Calculated properties

crystal & symmetry & case & theory & remark & result & expt. \\
\hline
ordered Cs0.5Rb1.5KAs & P3m1, trigonal & [0001] axis strained uniaxially by -1% & DFT-r2SCAN & - & mean strain normal to the load axis 0.181 % & - \\
SrClI & Pnma & - & rVV10 & - & computed direct gap Eg,dir 3.677 eV & - \\
HfTi2N & Cmmm & - & PBEsol+DMFT & - & largest lasting magnetic moment of any d shell in the paramagnetic regime 0.077 μ_B; highest instantaneous on-site magnetic moment of the d electrons 1.572 μ_B; quasiparticle mass enhancement 1.120 & - \\
PbZr2HfO8 & I-42m, tetragonal & external pressure of 5 GPa & DFT-HSE06 & - & computed direct gap Eg,dir 3.740 eV & - \\
SnSi7 & I-42m & -3% biaxial strain in the (001) plane & DFT-HSE06 & - & computed direct gap Eg,dir 1.269 eV & - \\
AuY & Cmcm, orthorhombic & - & DFT-PBEsol & without LO-TO splitting & ω_max(Γ) 158 1/cm & - \\
CaAlSi & P4/nmm & - & rev-vdW-DF2 & - & computed Eg 0.00 eV & CaAlSi (P-6m2): band gap 0 eV (a metal, no gap) \\
GaB2NSb2 & P3m1, trigonal & - & AM05 & - & E_f 0.12 eV atom⁻¹ & - \\
InHg2AgS4 & I-42m, tetragonal & - & optB88-vdW & - & computed Eg 0.00 eV & - \\
Al4Ga2PNAs4 & Cm, monoclinic & under +1.5% shear between [001] and [010] & DSH & - & computed direct gap Eg,dir 1.151 eV & - \\
Al4CuAg2 & P4/mmm, tetragonal & - & PET-MAD-S 1.6 (machine-learned potential) & - & lowest Γ-point phonon frequency excluding acoustic modes (imaginary reported as negative) 36.94 1/cm & - \\
LuCaNaH6 & P-6, hexagonal & biaxial ε∥ = -0.5%, (0001) plane & DFT-PBEsol & - & V/N 10.4 Å³/atom & - \\
Sn2NiBa & R-3m, rhombohedral & - & DFT-PBEsol & - & V/N 26.2 Å³/atom & - \\
Al2GaInN3As & Pm, monoclinic & - & DFT-HSE06 & - & computed Eg 0.00 eV & - \\
ordered Mg0.5Cd0.25Zn0.25Te & I-4, tetragonal & - & DFT-HSE06 & - & computed direct gap Eg,dir 2.521 eV & - \\
Al2ScB2N5 & Imm2, orthorhombic & same cell size and shape as GaAl2B2N5 & DFT-PBEsol & - & lowest Γ-point phonon frequency excluding acoustic modes (imaginary reported as negative) 133.6 1/cm & - \\
ordered CaHgSi0.5Ge0.5 & P-6m2, hexagonal & - & DFT-PBEsol & - & elastic stiffness c33 52.73 GPa; elastic stiffness c44 30.56 GPa; isotropic Poisson ratio (VRH) 0.248; polycrystalline longitudinal sound velocity 3.711 km/s; transverse wave speed cT in a polycrystalline solid 2.148 km/s; θD from the mean sound velocity 249.4 K & - \\
La2LuZr3Ga4 & C222 & - & DFT (LDA) & doubtful: it includes the strain energy of another functional's geometry & mixing energy relative to LaLu2Ga2 and LaZr2Ga2 in the I4/mmm structure 19.57 meV atom⁻¹ & - \\
Al2AgKS4 & I-42m, tetragonal & - & DFT-PBEsol & doubtful & mh* (harmonic average over directions) 2.062 m_0 & - \\
tin sesquiselenide (Sn2Se3) & R-3m, rhombohedral & - & rVV10 & without LO-TO splitting & ω_max(Γ) 186 1/cm & - \\
GaMoHf & Imma, orthorhombic & - & PET-MAD-S 1.6 (machine-learned potential) & - & bulk elastic modulus 144 GPa & - \\
ScY2MgC & P4/mmm, tetragonal & - & DFT-r2SCAN & - & N(E) within ~0.2 eV of EF 0.974 states/eV per atom & - \\
Ca2AsP3N8 & P1, triclinic & - & DFT-PBEsol & - & transverse wave speed cT in a polycrystalline solid 3.966 km/s; θD from the mean sound velocity 571.7 K & - \\
Ca4AsTe2Cl & I4/mmm, tetragonal & - & DFT-PBEsol & - & θD from the mean sound velocity 269.1 K & - \\